Compound	Space group	System	Method	Remark	Result	measured
CuBiO2	Immm	-	r2SCAN	-	a 3.992 Å; b lattice parameter 5.920 Å; unit-cell parameter c 11.19 Å; density ρ 7.649 g/cm3; average nearest-neighbour interatomic distance 1.916 Å; shortest O nearest-neighbour distance 1.824 Å	-
TaMoS2Se2	P-6m2	+2.4% biaxial strain in the (0001) plane	rev-vdW-DF2	-	lowest zone-centre optic mode frequency (negative when imaginary) 13.92 cm-1	-
B8 barium monoxide	-	+0.5% (0001) biaxial strain	r2SCAN	-	strain-induced change in total energy 0.528 meV atom⁻¹; average in-plane stress (tensile positive) 0.817 GPa	-
Ta3Ti2C3Si2	R3m	-	PET-OMAD-S (machine-learned potential)	-	elastic constant C44 23.17 GPa; Poisson's ratio (Hill) 0.388; isotropic aggregate VP 5.188 km s⁻¹; polycrystalline transverse sound velocity 2.222 km s⁻¹; θD from elastic constants 319.6 K	-
Ni8Ge3Si	P-6m2	-	PBEsol	-	computed energy band gap 0.0 eV	-
Ca6SnGeO2	P4/mmm	-1.2% (001) biaxial strain	SevenNet-l3i5 (machine-learned potential)	-	strain-induced change in total energy 2.216 meV atom⁻¹; average in-plane stress (tensile positive) -1.377 GPa	-
MgZn2O3	P3m1	-	HSE06@PBE	-	computed direct band gap 2.999 eV	MgZn2O3 (alloy, P63mc): band gap 3.99 eV (film, optical transmission)
nickel disilicide	Fm-3m	-	LDA	-	enthalpy of formation -0.5 eV atom⁻¹	formation enthalpy -0.325 eV/atom (298 K)
WReS2Te2	P-6m2	-	PBE+D3(BJ)	-	atomic volume 20 Å³ per atom	-
Sr2BiNbS6	P4/mmm	-	MACE-MPA-0 (machine-learned potential)	-	lowest zone-centre optic mode frequency (negative when imaginary) -173.6 cm-1	-
anti-CdCl2-type cesium monoxide	-	at 4 GPa	PBEsol	-	atomic volume 27 Å³ per atom	Cs2O (R-3m) at ambient pressure: volume 33.10 Å³/atom (diffraction)
AgBiSeTe	R3m	-1.2% (11-20) biaxial strain	PBEsol	-	hole conductivity effective mass (directional harmonic mean) 0.247 m_0; strain-induced change in total energy 0.954 meV atom⁻¹; average in-plane stress (tensile positive) -0.327 GPa	-
zirconium diantimonide	Fddd	-	PET-OMAD-S (machine-learned potential)	-	atomic volume 23 Å³ per atom	ZrSb2 (Pnnm): volume 24.13 Å³/atom (diffraction)
CsCl-type potassium chloride	-	-	PBE	-	enthalpy of formation -1.9 eV atom⁻¹	KCl (sylvite, Fm-3m): formation enthalpy -435.9 kJ/mol (298 K)
nickel	Fm-3m	-	LAK	-	magnetization M 0.8 Bohr magnetons per atom	saturation moment per atom 0.606 μB (extrapolated to 0 K)
TiPt3Se8	C2/m	+1.2% (100) biaxial strain	r2SCAN+D3(BJ)	-	distance from Ti to its farthest first-shell neighbor 2.587 Å; εzz (z normal to the (100) plane) -2.278 %	-
SnSiC2	Pmm2	same cell size and shape as GeSiC2	LDA	-	computed energy band gap 0.0 eV	-
WMo3	P2/m	under uniaxial strain of +1.5% in the [100] direction	rVV10	-	electronic DOS in a window of about ±0.2 eV centered on the Fermi energy 0.581 states/eV per atom; ⟨vF⟩ 6.851 10⁵ m/s; strain-induced change in total energy 3.004 meV atom⁻¹; longitudinal stress in uniaxial tension (+) or compression (−) 4.109 GPa	-
Ga6Al2P7As	P3m1	+1.5% (0001) biaxial strain	GFN1-xTB (tight binding)	-	atomic volume 23 Å³ per atom	-
NaMoS3	Pm-3m	at 6 GPa	LDA	without LO-TO splitting	highest phonon wavenumber at q = 0 (without LO–TO splitting) 434 cm-1	-
TiSi2O6	C222	at 2 GPa	PBEsol	-	lowest zone-centre optic mode frequency (negative when imaginary) -83.70 cm-1	-
Ga3N2P	P3m1	-1% biaxial strain in the (0001) plane	r2SCAN	-	electronic DOS in a window of about ±0.4 eV centered on the Fermi energy 0.046 states/eV per atom	-
cubic perovskite strontium zirconium oxide	-	-	MACE-MPA-0 (machine-learned potential)	-	bulk modulus 157 GPa	SrZrO3 (Pnma): bulk modulus 157 GPa (powder, quoted from McKnight et al. and Knight and Bull)
KCaBi	P4/nmm	-	LDA	-	enthalpy of formation -0.8 eV atom⁻¹	-